Within PET-OMat-S (machine-learned potential), PdNi2Ga (#123) ((110) in-plane biaxial strain of +0.8%) is found to have a strain-induced change in total energy of 1.356 meV per atom and a mean in-plane stress σ∥ (positive = tensile) of 2.141 GPa.
Within DFT-LDA, RbCd5 (P6/mmm) is found to have an average DOS within approximately ±0.2 eV of the Fermi level of 0.426 states/eV per atom.
Within r2SCAN meta-GGA, Al7P2As3Sb2 (#160) (remark: without LO-TO splitting) is found to have an ω_max(Γ) of 447 cm⁻¹.
Within r2SCAN meta-GGA, CdY2PbO6 (R3) (on the lattice of CdBi2PbO6) is found to have a mean distance to the closest neighbouring atom of 2.259 Å and an average of the 6 shortest interatomic distances from the Y site of 2.337 Å.
AlB3P4 (Cm) was studied in r2SCAN meta-GGA, where its longitudinal acoustic velocity (polycrystalline average) equals 10.07 km s⁻¹, its transverse wave speed cT in a polycrystalline solid equals 6.284 km s⁻¹ and its elastic Debye temperature θD equals 859.7 K.
Measurements on unstrained V2O5 (Pmmn) find a volume of 12.91 Å³/atom (diffraction). alpha-V2O5 (Pmmn) (-3% biaxial strain in the (100) plane) was studied in r2SCAN meta-GGA, where its mean atomic volume equals 12.2 Å^3/atom.
V2Ta3 (#166) was studied in MACE-MPA-0 (machine-learned potential), where its lowest optical-branch frequency at the BZ center (negative for an imaginary mode) equals 97.84 cm⁻¹.
Within HSE06 hybrid DFT, MgGaAlSe2Te2 (C2) is found to have a calculated Eg of 2.42 eV.
L12 TaRh3 was studied in r2SCAN meta-GGA, where its average DOS within approximately ±0.2 eV of the Fermi level equals 0.492 states/eV per atom, its average Fermi velocity equals 5.594 10⁵ m/s, its intraband plasma frequency ωp (isotropic average) equals 5.652 eV and its direction-averaged resistivity scaling figure of merit (ρ0λ) equals 9.998 10⁻¹⁶ Ω m².
PtS2Cl2 (C2/m) (+2.4% uniaxial strain along [010]) was studied in rVV10, where its calculated lowest direct band-gap energy E_dir equals 0.751 eV.
Ti2PdAgAl2 (#187) was studied in DFT (PBEsol), where its bulk resistivity at room temperature equals 45.3 μΩ cm.
Pb2MgSSe2 (Imm2) was studied in PET-MAD-S 1.6 (machine-learned potential) (remark: without LO-TO splitting), where its ω_max(Γ) equals 217 cm⁻¹.
MnZn3Te4 (#111) (+1.6% (110) biaxial strain, out-of-plane dimension fixed) was studied in vdW-DF2, where its maximum local spin moment equals 4.143 μ_B.
Zr2SSe3 (#12) was studied in DFT-LDA (remark: doubtful: it includes the strain energy of another functional's geometry), where its formation enthalpy equals -1.48 eV/atom.
Within HSE06 hybrid DFT, Ba2CuO3 (#71) ((001) in-plane biaxial strain of +1.5%) is found to have a calculated Eg of 0.00 eV.
Mg2Cd3SeTe4 (#160) ((10-10) in-plane biaxial strain of +2.4%) was studied in r2SCAN meta-GGA, where its lowest optical-branch frequency at the BZ center (negative for an imaginary mode) equals 22.42 cm⁻¹.